| formula | space group | case | method | remark | top zone-centre optical mode [cm⁻¹] | lab value |
|---|---|---|---|---|---|---|
| Ga$_{5}$N$_{2}$AsSb$_{2}$ | Cm | - | DFT (PBEsol) | without LO-TO splitting | 578 | - |
| chalcopyrite AgTlSe$_{2}$ | - | biaxial ε$_{∥}$ = -0.75%, (100) plane | DFT (r2SCAN) | without LO-TO splitting | 176 | - |
| BiSBr | P2$_{1}$/m | - | HSE06+D3 | without LO-TO splitting | 278 | BiSBr (Pnma): highest zone-centre phonon 287 cm⁻¹ (at room temperature, by Raman spectroscopy, on crystals) |
| WPtAg | P4/nmm | +2.4% biaxial strain in (001), no Poisson relaxation | hybrid DFT (HSE06) | without LO-TO splitting | 213 | - |